DFT results

orthorhombic Si<sub>2</sub>CGe in Pmn2<sub>1</sub> by HSE06 => cell volume per atom 14.8 Å³/atom
tetragonal Sc<sub>3</sub>Pd<sub>2</sub>Cu in P4/mmm by MACE-MPA-0 (machine-learned potential) => cell volume per atom 17.9 Å³/atom
cubic MgHfIrGa in F-43m by r2SCAN => cell volume per atom 16.2 Å³/atom
orthorhombic CdZn<sub>2</sub>Se<sub>3</sub> in Imm2, pressure: 1 GPa by PBEsol => cell volume per atom 23.7 Å³/atom
tetragonal CaGeC in P4/nmm by r2SCAN => cell volume per atom 17.9 Å³/atom
tetragonal BaSr<sub>2</sub>MgAg<sub>2</sub> in I4mm by PBEsol => cell volume per atom 31.7 Å³/atom
rhombohedral BaIr<sub>2</sub>Pd in R3m by PBEsol => cell volume per atom 22.7 Å³/atom
tetragonal VRu<sub>2</sub>Zn in P4/mmm by vdW-DF3-opt2 => cell volume per atom 13.3 Å³/atom
cubic Ni<sub>3</sub>PtSi<sub>8</sub> in Pm-3m by vdW-DF-cx => cell volume per atom 14.2 Å³/atom
tetragonal MgCu<sub>2</sub>Zn<sub>4</sub> in I4/mmm by r2SCAN => cell volume per atom 14.2 Å³/atom
rhombohedral Cu<sub>2</sub>SnSb in R-3m by MS-PBEl => cell volume per atom 19.2 Å³/atom
Cu2CdGeTe4 in I-42m, at 2 GPa by MACE-MPA-0+D3(BJ) (machine-learned potential) => cell volume per atom 27.4 Å³/atom
orthorhombic Mg<sub>2</sub>LaYSc<sub>2</sub>Pt<sub>4</sub> in C222 by r2SCAN => cell volume per atom 21.3 Å³/atom
rhombohedral InAl<sub>3</sub>P<sub>2</sub>Sb<sub>2</sub> in R3m, under biaxial strain of +1.5% in the (0001) plane by optB88-vdW => cell volume per atom 27.7 Å³/atom
Sn3Si7 in I-4m2 by PET-OMAD-S (machine-learned potential) => cell volume per atom 23.8 Å³/atom
Hg3Zn3S4Se2 in P3m1 by Stillinger-Weber (force field) => cell volume per atom 23.4 Å³/atom
tetragonal Fe<sub>2</sub>SiGe in P4/mmm by rVV10 => cell volume per atom 11.6 Å³/atom
tetragonal ZnSiSb<sub>2</sub> in I-42d by HSE06 => cell volume per atom 27.6 Å³/atom
tetragonal Zr<sub>3</sub>Sc<sub>3</sub>Ru<sub>2</sub>Pd<sub>4</sub> in I4/mmm, under biaxial strain of +1.6% in the (110) plane by r2SCAN => cell volume per atom 18.1 Å³/atom
monoclinic Pd<sub>10</sub>ZnHg in C2/m by r2SCAN => cell volume per atom 15.2 Å³/atom
cubic Laves phase TaCr<sub>2</sub>, uniaxially strained by +2% along [111] by r2SCAN => cell volume per atom 13.7 Å³/atom; vs experiment: unstrained TaCr2 (P63/mmc): volume = 14.11 Å³/atom (diffraction)
trigonal In<sub>6</sub>P<sub>3</sub>AsSb<sub>2</sub> in P3m1, uniaxially strained by -1% along [1-100] by r2SCAN+D3(BJ)-ATM+SOC => cell volume per atom 28.7 Å³/atom
In3GaAsPSb2 in Cm by BEEF-vdW => cell volume per atom 31.1 Å³/atom
Mg2GeO4 in P-3m1 by PBEsol => cell volume per atom 11.0 Å³/atom; vs experiment: Mg2GeO4 (Fd-3m): volume = 10.01 Å³/atom (diffraction)
tetragonal Cu<sub>3</sub>ZnAl<sub>2</sub> in P4/mmm by HISS => cell volume per atom 13.0 Å³/atom
HgBe3S3Se in R3m, +2% uniaxial strain along [11-20] by r2SCAN => cell volume per atom 17.8 Å³/atom
monoclinic BeZnCdTe<sub>3</sub> in Cc by HSE06 => cell volume per atom 28.4 Å³/atom
BaNiAs in P-6m2 by HSE06 => cell volume per atom 23.8 Å³/atom
NaCu2VSe4 in P-42m by r2SCAN => cell volume per atom 27.5 Å³/atom
bcc molybdenum, under biaxial strain of -0.8% in the (111) plane by PET-OMAD-S (machine-learned potential) => cell volume per atom 15.2 Å³/atom; vs experiment: unstrained Mo (Im-3m): volume = 15.57 Å³/atom (diffraction)
orthorhombic TiTaPd<sub>2</sub>Si<sub>2</sub> in Amm2 by HISS+SOC => cell volume per atom 14.9 Å³/atom
Hf2S3Se in C2/m by rVV10 => cell volume per atom 24.1 Å³/atom